Calculated properties

Compound, Symmetry, Theory, Calculated energy gap [eV], lab value
NiCoSe4, Pnma, r2SCAN meta-GGA, 0.00, -
BaLaNbO5, P63/mmc, r2SCAN meta-GGA, 3.84, -
orthorhombic Al₂CO, Pmc2₁, SCAN, 2.97, -
monoclinic Cu₈Cr₄Ge₇O₂₄, P2/m, r²SCAN+U, 1.83, -
orthorhombic-I ZrO2, Pbca, HSE06 hybrid DFT, 5.38, ZrO2 (phase not stated): band gap 5.8 eV
monoclinic MgBe₄Se₅, Cc, r²SCAN+rVV10, 3.83, -
orthorhombic YHf₃N₅, Cmcm, r2SCAN meta-GGA, 0.59, -
orthorhombic Ag₂FeO₄, Fddd, r2SCAN meta-GGA, 0.00, -
orthorhombic Ta₂CuB₂, Pmmn, r2SCAN meta-GGA, 0.00, -
orthorhombic CmTeI, Pmmn, HSE06 hybrid DFT, 2.28, -
cubic Fe₃Au, Pm3̄m, r2SCAN meta-GGA, 0.00, -
orthorhombic FeIrSi, Pnma, r2SCAN meta-GGA, 0.00, -
orthorhombic WFeSi, Cmcm, r2SCAN meta-GGA, 0.00, -
6H-SrMnO₃, -, r²SCAN+U, 1.86, "SrMnO3 (4H hexagonal perovskite, P63/mmc): band gap 2.5 eV (film, UV-Vis transmission)"
cubic K₂SrSi₄, P2₁3, HSE06 hybrid DFT, 2.24, -
rhombohedral Na₃Os₂Sb₅, R3̄m, r2SCAN meta-GGA, 0.00, -